Calculated properties

- Cu7InO4 [C2/m]: r²SCAN cell volume per atom 14 Å^3/atom
- Ba2AlNbO6 [Fm-3m]: GGA-PBEsol elastic Debye temperature θD 569.9 K
- Ge3MgO4 [P4mm]: DFT-LDA directionally averaged hole effective mass (harmonic mean) 1.256 m₀
- K2NbO6Ta [Pm]: PBE0@PBE computed minimum direct energy gap 4.727 eV
- AlBiLaO6Sc [R3]: GGA-PBEsol crystal density 7.154 g cm⁻³, average nearest-neighbor distance 2.027 Å, a-axis lattice constant 5.576 Å, lattice constant c 13.34 Å, mean bond length between the Al site and its 6 nearest neighbours 1.916 Å
- ReSnTe4 [P-6m2]: DFT-LDA D(E) averaged from about 0.2 eV below to about 0.2 eV above EF 0.700 states/eV per atom
- NSc3Y [Pm-3m]: MACE-MPA-0 (machine-learned potential) arithmetic mean of the Voigt and Reuss shear moduli 36.50 GPa, VRH-averaged elastic modulus E 91.82 GPa, C11 92.95 GPa, C12 48.21 GPa, C44 50.69 GPa, νH 0.258
- YInN2 [I4/mmm]: SevenNet-0 (machine-learned potential) bulk modulus K 151 GPa
- Au3In2Pb [C2]: GGA-PBE mean bond length between the Pb site and its 8 nearest neighbours 3.028 Å
- CaSnO2, sheet, +1.6% biaxial strain in its plane: GGA-PBE average nearest-neighbor distance 2.159 Å, vertical distance between the top and bottom atoms 2.039 Å, minimum first-shell coordination distance d_min of Sn 2.118 Å, maximum first-shell Sn–neighbour separation r_max 2.364 Å
- Cu2O [Pn-3m], -0.75% uniaxial strain along [001]: PBE+D3(BJ) lowest Γ-point phonon frequency excluding acoustic modes (imaginary reported as negative) 62.88 cm-1
- Al2GaN4Y [P-42m]: SevenNet-0+D3(BJ) (machine-learned potential) (remark: without LO-TO splitting) maximum zone-center phonon frequency (no LO-TO splitting) 679 cm-1
- AuLaO2 [R-3m]: GGA-PBE crystal density 7.691 g cm⁻³, a-axis lattice constant 3.898 Å
- hcp Mg [P63/mmc], hexagonal close-packed starting structure: GGA-PBE cell volume per atom 23 Å^3/atom; vs experimental value: volume 23.24 Å³/atom (diffraction)
- MoReS8Sn2 [P3m1]: GGA-PBE D(E) averaged from about 0.4 eV below to about 0.4 eV above EF 0.228 states/eV per atom
- ZnTe [F-43m], +2.4% biaxial strain in the (001) plane, other dimensions held: PBE+D3(BJ) lowest Γ-point phonon frequency excluding acoustic modes (imaginary reported as negative) 182.3 cm-1